Simulation summary

When Ta2VC3(110) surface (space group I4/mmm) (t_film = 6.5 Å) is calculated with DFT (PBEsol), the specific surface energy is 1.71 J/m².
We ran rVV10 on a sheet of SnCuO2 (space group P4mm) (2 layers) and found that its mean nearest-neighbor separation is 2.040 Å and its thickness d from the bottommost to the topmost atom is 5.996 Å.
When the (100) surface of KAuS (space group Cmcm) (15.7 Å film) is calculated with r2SCAN+D4, the specific surface energy is 0.29 J/m².
We ran DFT (PBE) on CoNi3Ge2Si2 (space group Pm) and found that its lattice parameter a is 5.366 Å, its cell parameter along the b axis is 3.287 Å, its unit cell dimension c is 5.819 Å, its theoretical density is 7.061 g/cc, its mean nearest-neighbor separation is 2.316 Å and its average distance between Co and its 10 nearest neighbours is 2.525 Å.
When a C-on-N substitution (C_N) in strontium nitride chloride (space group R-3m) ((0001)-oriented, in-plane biaxial strain of +1%, 1 of 7 sites doped) is calculated with WC, the theoretical widest band gap in the vicinity of the Fermi level is 1.058 eV and the theoretical occupied-unoccupied gap is 0.183 eV.
When ordered Ta0.5Nb0.5C (space group R-3m) is calculated with DFT (PBE), the lattice parameter a is 3.169 Å and the unit cell dimension c is 31.04 Å.
We ran DFT (PBE) on WC-type niobium(III) nitride and found that its atomic volume is 10.9 Å3/atom. Measurements on it find a volume of 10.44 Å³/atom (diffraction).
When a La-on-Y substitution (La_Y) in FeB-type YNi (1/16 substitution) is calculated with r2SCAN meta-GGA, the density of states within about 0.4 eV of the Fermi energy is 0.712 states/eV per atom.
When In2Ga2AlAs5 (space group Cm) is calculated with SevenNet-l3i5 (machine-learned potential), the bulk modulus B is 56 GPa.
We ran r2SCAN+rVV10 on a neutral Ru vacancy (V_Ru) in CsCl-type ruthenium monosilicide (32-atom host supercell, Si-rich regime) (remark: doubtful: it includes the strain energy of another functional's geometry) and found that its formation energy is 0.99 eV.
We ran DFT (PBEsol) on ilmenite-type MnGeO3 (space group R-3) and found that its theoretical widest band gap in the vicinity of the Fermi level is 1.100 eV and its theoretical occupied-unoccupied gap is 1.100 eV.
When K2PdBr3Cl (space group Amm2) is calculated with DFT (PBEsol) (remark: doubtful), the static dielectric constant is 5.6.